Computed values

Q: What does PET-MAD-S 1.6 (machine-learned potential) give for HfTaW2Si4 (Pmmm, No. 47) (remark: without LO-TO splitting)?
A: The highest Γ-point phonon frequency is 408 1/cm.

Task: estimate the GFN1-xTB (tight binding) result for ordered Si0.5Ge0.5 (Pmna, No. 53) (applied [100]–[010] shear of +4.5%) (remark: without LO-TO splitting).
Answer: highest Γ-point phonon frequency 436 1/cm
Experimentally, Si0.5Ge0.5 (diamond-type random alloy, Fd-3m) has a highest zone-centre phonon of 490 cm⁻¹ (film, 300 K, Raman scattering).

Task: estimate the PET-OMat-S (machine-learned potential) result for PtS (P42/mmc, No. 131) (remark: without LO-TO splitting).
Answer: highest Γ-point phonon frequency 450 1/cm

Task: estimate the PBEsol result for AlCu (P4/mmm, No. 123) ((110) plane strained biaxially by +1%) (remark: without LO-TO splitting).
Answer: highest Γ-point phonon frequency 271 1/cm

Q: What does PBEsol give for sinoite (Si2N2O) ((010) plane strained biaxially by -2%) (remark: without LO-TO splitting)?
A: The highest Γ-point phonon frequency is 1077 1/cm.

Q: What does PET-OMat-S (machine-learned potential) give for HfTiMo2Si4 (Pm, No. 6) (remark: without LO-TO splitting)?
A: The highest Γ-point phonon frequency is 423 1/cm.

Q: What does r²SCAN give for ordered Ge0.25Si0.75O2 (C2/m, No. 12) (remark: without LO-TO splitting)?
A: The highest Γ-point phonon frequency is 931 1/cm.

Task: estimate the PBEsol result for a free-standing 2D crystal of BiSbI6 (biaxial strain ε∥ = -0.8%) (remark: without LO-TO splitting).
Answer: highest Γ-point phonon frequency 168 1/cm

Task: estimate the EAM (force field) result for B2 TiPt (Pm-3m) (remark: without LO-TO splitting).
Answer: highest Γ-point phonon frequency 204 1/cm

Q: What does PBE+D3(BJ) give for ordered In0.5Ga0.5S (P-6m2, No. 187) (same cell size and shape as InGaSe2) (remark: without LO-TO splitting)?
A: The highest Γ-point phonon frequency is 299 1/cm.

Task: estimate the PBEsol result for rock-salt LaTe (Fm-3m) (remark: without LO-TO splitting).
Answer: highest Γ-point phonon frequency 157 1/cm

Q: What does PET-OMAD-S (machine-learned potential) give for InGa3Al2P6 (P3m1) (remark: without LO-TO splitting)?
A: The highest Γ-point phonon frequency is 444 1/cm.

Task: estimate the SevenNet-l3i5 (machine-learned potential) result for Ti3Ru5 (Im-3m) (remark: without LO-TO splitting).
Answer: highest Γ-point phonon frequency 249 1/cm

Task: estimate the PBEsol result for SrCuSb (P63/mmc) (remark: without LO-TO splitting).
Answer: highest Γ-point phonon frequency 192 1/cm

Q: What does PET-OMat-S (machine-learned potential) give for Fe3Co10Mn (P3m1) (remark: without LO-TO splitting)?
A: The highest Γ-point phonon frequency is 269 1/cm.

Q: What does SevenNet-0 (machine-learned potential) give for Ni3AgIn2 (I4mm, No. 107) (remark: without LO-TO splitting)?
A: The highest Γ-point phonon frequency is 208 1/cm.

Q: What does PBE give for SnGe2O6 (C222) (remark: without LO-TO splitting)?
A: The highest Γ-point phonon frequency is 969 1/cm.

Task: estimate the SevenNet-l3i5 (machine-learned potential) result for ScPb2TaO6 (Pmm2, No. 25) (remark: without LO-TO splitting).
Answer: highest Γ-point phonon frequency 709 1/cm
In the lab, ScPb2TaO6 (Fm-3m) shows a highest zone-centre phonon of 823 cm⁻¹ (single crystal, Raman scattering).

Q: What does PET-OMat-S (machine-learned potential) give for PbHgS2 (P-4m2, No. 115) (remark: without LO-TO splitting)?
A: The highest Γ-point phonon frequency is 227 1/cm.

Q: What does SevenNet-0 (machine-learned potential) give for Pb7S4Se3 (R-3m) (remark: without LO-TO splitting)?
A: The highest Γ-point phonon frequency is 219 1/cm.

Q: What does PET-OMat-S (machine-learned potential) give for Mg3Sb2 (P-3m1, No. 164) ((11-20) plane strained biaxially by +1%) (remark: without LO-TO splitting)?
A: The highest Γ-point phonon frequency is 235 1/cm.

Q: What does PBE+D3(BJ) give for WMoS3Se (P3m1, No. 156) (remark: without LO-TO splitting)?
A: The highest Γ-point phonon frequency is 461 1/cm.

Q: What does LDA give for 2H-CuInO2 (P63/mmc, No. 194) ((0001) plane strained biaxially by -2.4%) (remark: without LO-TO splitting)?
A: The highest Γ-point phonon frequency is 743 1/cm.
Experiment gives unstrained CuInO2 (3-layer polytype, R-3m) a highest zone-centre phonon of 678 cm⁻¹ (powder, Raman).

Q: What does PBEsol give for ZnWO4 (P2/c) (+1.5% uniaxial strain along [100]) (remark: without LO-TO splitting)?
A: The highest Γ-point phonon frequency is 873 1/cm.
Experimentally, unstrained ZnWO4 (wolframite, monoclinic, P2/c) has a highest zone-centre phonon of 908 cm⁻¹ (powder, 300 K, Raman scattering).